Computed values

Q: What does r2SCAN give for Ti2Co3Al (P4/mmm, no. 123) (remark: doubtful: it includes the strain energy of another functional's geometry)?
A: The ΔHf is -0.48 eV atom⁻¹.

Q: What does HSE06+BSE give for scheelite-type BaWO4 (biaxial ε∥ = +2%, (100) plane)?
A: The electron–hole binding energy of the lowest direct excitonic state is 2.099 eV, the energy of the first bright exciton is 4.619 eV and the 589 nm refractive index with excitonic contributions included is 1.908.
In experiments on unstrained BaWO4 (I41/a), the refractive index is 1.84.

Q: What does HSE06 give for HfSnPt2S8 (C2/m, no. 12)?
A: The theoretical E_gap is 0.53 eV.

Task: estimate the r2SCAN+D3(BJ) result for C16H10HgN4O2 (P-1, no. 2).
Answer: orientationally averaged effective hole mass (harmonic average) 1.742 mₑ

Task: estimate the PBEsol result for LaBiAl2O6 (P-3m1, no. 164).
Answer: lowest photon energy hν with α ≥ 10 μm⁻¹ 3.767 eV, reflectance at 589 nm 16.28 %, index of refraction n for 589 nm light 2.353, absorption index k at 589 nm 0.000, index of refraction n for 193 nm light 2.296 and absorption index k at 193 nm 0.934

Q: What does WC give for Sc6TeSSe (Cm, no. 8) (remark: doubtful: the average over energy may be far from the value at the Fermi level itself, and can even change the other way)?
A: The average DOS within approximately ±0.2 eV of the Fermi level is 0.838 states/eV per atom.

Task: estimate the PBEsol result for NbC (P63/mmc).
Answer: average DOS within approximately ±0.4 eV of the Fermi level 0.383 states/eV per atom, modulus of rigidity (Hill average) 176.7 GPa, isotropic Young's modulus in the Voigt–Reuss–Hill (VRH) scheme 447.6 GPa, ΔE relative to the B1 phase 16.04 meV atom⁻¹, Voigt-Reuss-Hill Poisson ratio ν_VRH 0.267 and polycrystalline longitudinal elastic wave velocity vl 8.371 km s⁻¹
In experiments on NbC (Fm-3m), the shear modulus is 182 GPa, the Young's modulus is 580 GPa and the Poisson's ratio is 0.22 (experiment of Brown et al. 1966).

Q: What does PBEsol give for 4H-GeC (-4.5% strain along the [0001] axis, no transverse cell relaxation)?
A: The lowest optical-branch frequency at the BZ center (negative for an imaginary mode) is 116.5 cm-1, the average ε∞ is 7.783, the direction-averaged n(0) is 2.790 and the birefringence (ne − no) is -0.054.

Task: estimate the HSE06 result for PbBr2 (Pnma) (on the lattice of PbCl2).
Answer: theoretical E_gap 4.00 eV

Task: estimate the MACE-MPA-0 (machine-learned potential) result for antifluorite K2OsBr6 (under uniaxial strain of +2% in the [111] direction).
Answer: atomic volume 34.1 Å³ per atom
In the lab, unstrained K2OsBr6 (Fm-3m) shows a volume of 30.35 Å³/atom (diffraction).

Q: What does r2SCAN give for CrPd4Au3 (I4/mmm, no. 139) (AFM, alternating (001) planes) (remark: doubtful: it includes the strain energy of another functional's geometry)?
A: The ΔE vs. ferromagnetic start is 54.66 meV per Cr atom.

Q: What does r2SCAN+D3(BJ) give for SiF4 (I-43m) (at 2 GPa)?
A: The theoretical lowest direct bandgap is 9.646 eV.

Q: What does HSE06+D3 give for C14H14Cl2N2O4Pt (C2/c, no. 15) (at 4.5 GPa)?
A: The maximum first-shell bond length around nitrogen is 1.338 Å and the relative change in volume ΔV/V0 is -17.32 %.

Task: estimate the PBEsol result for Nb2O5 (Pmma, no. 51) (biaxial ε∥ = -2%, (001) plane).
Answer: electron effective mass m* 0.51 mₑ
When Nb2O5 (α) is measured, the electron mass is 4 m_e (oxygen-deficient, n-type, Seebeck effect).

Q: What does MACE-MPA-0 (machine-learned potential) give for Hf4NiPd7Al4 (P-43m, no. 215)?
A: The compression modulus is 145 GPa.

Task: estimate the rVV10 result for C8H2Cl4O4 (C2/m, no. 12) (at 1.5 GPa).
Answer: atomic volume 12.9 Å³ per atom

Task: estimate the LDA result for VPd5 (Cmmm, no. 65) (biaxial ε∥ = -2.4%, (100) plane).
Answer: net magnetization 0.11 μ_B/atom

Task: estimate the HSE03+SOC result for Rb2TeSeS4 (P1, no. 1) (under uniaxial strain of -1.2% in the [001] direction).
Answer: theoretical lowest direct bandgap 1.843 eV

Task: estimate the PBEsol result for CuHg2GaTe4 (I-4, no. 82).
Answer: ΔHf -0.19 eV atom⁻¹

Task: estimate the LDA result for BaIr2BAs (I4mm, no. 107).
Answer: atomic volume 18.5 Å³ per atom

Task: estimate the PBEsol result for dhcp Co (AFM, alternating (11-20) planes).
Answer: theoretical E_gap 0.00 eV
In the lab, Co (phase not stated) shows a band gap of 0 eV (a metal, no gap).

Q: What does LAK give for InAlBAs3 (P3m1) (P3m1 order with 33% unlike pairs)?
A: The average DOS within approximately ±0.4 eV of the Fermi level is 0.042 states/eV per atom.

Task: estimate the SevenNet-l3i5 (machine-learned potential) result for Ba2CdH6 (I4/mmm, no. 139).
Answer: compression modulus 37 GPa

Task: estimate the r2SCAN result for Y3CuSe6 (P-1, no. 2) (under uniaxial strain of +2% in the [001] direction).
Answer: maximum first-shell bond length around yttrium 3.026 Å and mean strain normal to the load axis -0.637 %

Q: What does PBEsol+D3(BJ) give for Ca3SiN3 (R-3, no. 148) (remark: doubtful: it includes the strain energy of another functional's geometry)?
A: The ΔHf is -1.53 eV atom⁻¹.

Task: estimate the PET-OMat-S (machine-learned potential) result for Sc3PtGaAl2SnGe (Ima2, no. 46).
Answer: lowest optical-branch frequency at the BZ center (negative for an imaginary mode) 61.99 cm-1

Q: What does PBEsol give for Ga3Al3N5P (Pmm2, no. 25) (under uniaxial strain of -1.5% in the [010] direction)?
A: The reflectance at 589 nm is 18.36 %, the index of refraction n for 589 nm light is 2.495, the absorption index k at 589 nm is 0.102, the index of refraction n for 193 nm light is 2.479 and the absorption index k at 193 nm is 1.921.

Q: What does vdW-DF3-opt1 give for Cd3N2 (P-3m1, no. 164)?
A: The atomic volume is 15.1 Å³ per atom.

Q: What does r2SCAN give for RuIrNi2Al4 (Pmm2) (+2.25% biaxial strain in the (001) plane)?
A: The maximum first-shell bond length around iridium is 3.049 Å and the out-of-plane strain ε⊥ for the (001) orientation is -1.706 %.

Q: What does PBEsol give for CsUZrTe5 (Pmma, no. 51)?
A: The average DOS within approximately ±0.4 eV of the Fermi level is 0.885 states/eV per atom, the spin polarization around the Fermi energy is 69.16 % and the maximum atom-resolved spin moment is 1.784 μ_B.

Task: estimate the WC result for Co6N (P-31m, no. 162) (ferromagnetic configuration).
Answer: theoretical E_gap 0.00 eV

Q: What does SCAN0 give for KNiGaF6 (P312)?
A: The maximum atom-resolved spin moment is 1.824 μ_B and the optical transition energy (median) is 21.33 eV.